Simulation summary

Crystal, Symmetry, Theory, Remark, Result, observed
cesium tetrachloromercurate, #62, r2SCAN0, -, unit cell dimension a 9.900 angstrom; lattice constant b 7.540 angstrom; c-axis length 13.727 angstrom, "a = 9.82, b = 7.607, c = 13.422 Å (orthorhombic, 300 K, powder XRD, on the paper's own axes)"
YNiSb, F-43m, BLYP, -, unit cell dimension a 6.473 angstrom, a = 6.312 Å (diffraction)
KInS2, #15, r2SCAN0, -, unit cell dimension a 11.042 angstrom; lattice constant b 11.041 angstrom; c-axis length 15.031 angstrom; unit-cell angle β 100.91 deg, -
K3Cr2P3S12, #14, revTPSS, it relaxed far from the starting structure, unit cell dimension a 10.038 angstrom; lattice constant b 12.800 angstrom; c-axis length 19.446 angstrom; unit-cell angle β 113.54 deg, -
half-Heusler titanium nickel tin, -, B3LYP, -, unit cell dimension a 5.954 angstrom, a = 5.937 Å (diffraction)
fcc palladium hydride, -, vdW-DF2, -, unit cell dimension a 4.276 angstrom, "a = 4.1 Å (NaCl type, approximate value)"
zinc-blende AlAs, F-43m, HSE06, -, unit cell dimension a 5.684 angstrom, "a = 5.66 Å (cubic, single crystal, 300 K)"
LiBaB9O15, #167, PBE0, -, unit cell dimension a 11.044 angstrom; c-axis length 17.096 angstrom, "a = 10.982, c = 17.067 Å (diffraction)"
HoIr, #221, AM05, -, unit cell dimension a 3.357 angstrom, a = 3.383 Å (diffraction)
BaMn2P2, #139, vdW-DF-cx, -, unit cell dimension a 3.754 angstrom; c-axis length 12.668 angstrom, "a = 4.037, c = 13.061 Å (diffraction)"
CeCo3B2, #191, optB86b-vdW, -, unit cell dimension a 5.013 angstrom; c-axis length 3.007 angstrom, a = 5.057 Å (298 K)
cubic mercuric fluoride, -, PBE, -, unit cell dimension a 5.644 angstrom, a = 5.54 Å (fluorite type)
Na2Ga2GeS6, #43, B3LYP, -, unit cell dimension a 12.673 angstrom; lattice constant b 23.347 angstrom; c-axis length 7.506 angstrom, "a = 12.405, b = 22.73, c = 7.274 Å (single crystal, 293 K, single-crystal X-ray diffraction, on the paper's own axes)"
B2 cesium chloride, -, vdW-DF-cx, -, unit cell dimension a 4.080 angstrom, "a = 4.11 Å (CsCl type, form stable below 445 C)"
bismuth zinc oxyborate, #32, optB88-vdW, -, unit cell dimension a 10.887 angstrom; lattice constant b 11.017 angstrom; c-axis length 4.938 angstrom, "a = 10.823, b = 11.016, c = 4.884 Å (293 K, diffraction, on the paper's own axes)"
olivine-type beryllium aluminate, -, HSEsol, -, unit cell dimension a 9.338 angstrom; lattice constant b 5.437 angstrom; c-axis length 4.396 angstrom, "a = 9.396, b = 5.471, c = 4.424 Å (298 K, diffraction, on the paper's own axes)"
pentaniobium trisilicide, #140, optB88-vdW, -, unit cell dimension a 6.610 angstrom; c-axis length 11.928 angstrom, "a = 10.018, c = 5.072 Å (W5Si3 type)"
Mg2Pb, Fm-3m, r2SCAN+D4, -, unit cell dimension a 6.806 angstrom, a = 6.81 Å (cF12)
SiB6, Pm-3m, revTPSS, -, unit cell dimension a 4.116 angstrom, a = 4.13 Å (diffraction)
YVO4, I41/amd, r2SCAN, -, unit cell dimension a 7.132 angstrom; c-axis length 6.293 angstrom, "a = 7.123, c = 6.292 Å (zircon type)"
Rb2AgVS4, #70, r2SCAN+D3, -, unit cell dimension a 5.785 angstrom; lattice constant b 13.273 angstrom; c-axis length 22.878 angstrom, "a = 5.82, b = 13.359, c = 23.184 Å (diffraction, on the paper's own axes)"
delta-cesium lead iodide, -, r2SCAN0, -, unit cell dimension a 10.622 angstrom; lattice constant b 4.832 angstrom; c-axis length 17.987 angstrom, "a = 10.45, b = 4.796, c = 17.76 Å (single crystal, 295 K, single-crystal X-ray diffraction, on the paper's own axes)"
B11 TiAu, P4/nmm, optB86b-vdW, -, unit cell dimension a 3.325 angstrom; c-axis length 6.054 angstrom, "a = 3.335, c = 6.028 Å"
Li2EuGeS4, #121, vdW-DF-cx, -, unit cell dimension a 6.526 angstrom; c-axis length 7.486 angstrom, "a = 6.545, c = 7.696 Å"